RuNdSi3 (space group I4mm, tetragonal) was studied in r2SCAN, where its mass density equals 6.21 g/cc, its energy relative to competing phases equals 12 meV per atom and its N(EF) equals 0.34 per eV per atom.
PdAsSe (space group P213, cubic) was studied in r²SCAN+rVV10, where its volume per atom equals 19 Å^3/atom. When PdAsSe (P213) is measured, the volume is 18.87 Å³/atom (diffraction).
Within RPBE, PtMgGe (space group F-43m, cubic) (compare: structure) is found to have a RPBE equilibrium volume of 19.42 Å^3/atom and an energy of formation E_f at the RPBE level of -0.566 eV/atom.
pyrite iron(II) disulfide (space group Pa-3, cubic) was studied in r²SCAN, of the electrons alone, where its index of refraction equals 3.889 and its refractive index anisotropy (Δn) equals 0.000. As measured, FeS2 (Pa-3) has a refractive index of 2.5 (pyrite type, at 496 nm).
Co2KO4H (space group P-3m1, trigonal) was studied in r2SCAN, where its net magnetic moment μ equals 0.0 μ_B/atom.
HfTe (space group P4/nmm, tetragonal) was studied in isotropic Eliashberg theory in PBEsol, where its superconducting transition temperature from isotropic Eliashberg theory equals 2.0 K.
antiperovskite InTi3C was studied in r2SCAN, where its α²F-weighted log-average phonon energy from r2SCAN equals 21.8 meV, its r2SCAN product λ⟨ω²⟩ of EPC constant and mean square phonon frequency equals 236 meV² and its thermodynamic critical field Hc at 0 K equals 0 mT.
Within r²SCAN, for the best-conducting or the mean polarisation, In6Ba (space group Cmmm, orthorhombic) is found to have a lowest plasmon energy (best-conducting or mean polarization) of 10.44 eV.
skutterudite nickel triphosphide was studied in a learned potential, Reuss's bound at 300 K, on a structure that the potential relaxed and DFT didn't, where its Reuss bulk modulus at 300 K from a machine-learning interatomic potential equals 122.4 GPa.
ErVO4 (space group I41/amd) was studied in r2SCAN, where its total (electronic + ionic) dielectric constant equals 11.
Within PBEsol, from the optical spectrum, BeOsZr (space group Pnma, orthorhombic) (wavelength: 450, thickness: 10) is found to have a ħω_p (Drude) of 2.82 eV.
potassium iodate (KIO3) (space group Pna21, orthorhombic) was studied in DD-r²SCANH with spin-orbit coupling, where its excess of the smallest direct bandgap over the fundamental bandgap at the DD-r2SCANH level equals 0.00 eV.
Within r2SCAN, Zn5Li7Ge3 (space group Fmm2, orthorhombic) is found to have a net magnetic moment μ of 0.0 μ_B/atom.
Within r2SCAN, AgBr (space group F-43m) is found to have a volume per atom of 30 Å^3/atom. As measured, AgBr (Fm-3m) has a volume of 24.07 Å³/atom (diffraction).
Within r2SCAN, Nb7Zr (space group R-3m, rhombohedral) is found to have a mass density of 8.29 g/cc, an energy relative to competing phases of 42 meV per atom, a cohesive energy of 6.30 eV/atom and a N(EF) of 1.41 per eV per atom.
TaTlOI4 (space group C2, monoclinic) was studied in HSE06, where its computed minimum direct energy gap equals 1.63 eV.